Q: What does rSCAN give for elpasolite Cs₂LiLuCl₆?
A: The theoretical smallest direct gap is 5.820 eV.

Task: estimate the GW (G0W0@LDA) result for InAl3N4 (P3m1).
Answer: theoretical band gap E_g 2.63 eV

Task: estimate the DFT-r2SCAN result for RbCdCl₃ (rubidium cadmium trichloride) (P6₃/mmc) (biaxially strained by -1.5% in the (101̄0) plane).
Answer: cell volume per atom 28.5 Å3/atom
Experiment gives unstrained RbCdCl3 (Pnma) a volume of 26.90 Å³/atom (diffraction).

Q: What does DFT-PBEsol give for Cs2PbCl2At2 (I4/mmm) (+2% uniaxial strain along [110])?
A: The E(ε) − E(0) is 1.108 meV/atom and the uniaxial stress (+ tensile, − compressive) is 0.404 GPa.

Q: What does revTPSS give for RbPbSbBr₆ (P312) (remark: doubtful)?
A: The direction-averaged hole mass m_h (harmonic mean) is 4.318 m₀.

Q: What does optB86b-vdW give for Ca₂La₄Sn₂CN (I4/mmm)?
A: The density of states within about 0.2 eV of the Fermi energy is 0.340 states/eV per atom.

Q: What does PET-OMat-S (machine-learned potential) give for BeAg2SnSe4 (I-42m)?
A: The frequency of the lowest Γ-point optical mode (negative values denote imaginary frequencies) is 40.60 cm^-1.

Q: What does DFT (LDA) give for Sn₃SeS₅ (P3m1)?
A: The direction-averaged hole mass m_h (harmonic mean) is 0.546 m₀.

Task: estimate the DFT-r2SCAN result for V₃Rh₅ (Amm2).
Answer: electron-phonon coupling constant λ 0.915 and electronic mean free path ℓ at 300 K 2.470 nm

Q: What does rVV10 give for MoP (molybdenum monophosphide) (P6̄m2) (uniaxial ε_[11̄00] = +2.4%, ε_⊥ = 0)?
A: The density of states within about 0.2 eV of the Fermi energy is 0.465 states/eV per atom, the mean Fermi velocity ⟨v_F⟩ is 5.389 10⁵ m/s, the E(ε) − E(0) is 8.218 meV/atom and the uniaxial stress (+ tensile, − compressive) is 7.218 GPa.

Q: What does DFT-r2SCAN give for CdSe (cadmium(II) selenide) (C2/m)?
A: The highest zone-center phonon frequency of the computed cell is 165.1 cm^-1.

Task: estimate the GLLB-SC result for SnGe3Se8 (P-4).
Answer: theoretical smallest direct gap 2.514 eV

Q: What does DFT-r2SCAN give for MgCd₂S₃ (P3̄m1)?
A: The theoretical smallest direct gap is 1.986 eV.

Task: estimate the DFT-r2SCAN result for YTaAs (I4/mmm) (biaxially strained by +0.75% in the (001) plane).
Answer: frequency of the lowest Γ-point optical mode (negative values denote imaginary frequencies) 117.8 cm^-1

Task: estimate the DFT-PBEsol result for Sr₂CdSb₂ (Cmc2₁) (+0.5% axial strain in the [001] direction).
Answer: cell volume per atom 32.7 Å3/atom

Q: What does DFT-HSE06 give for Hf2ZnN (R-3m)?
A: The frequency of the lowest Γ-point optical mode (negative values denote imaginary frequencies) is 117.6 cm^-1.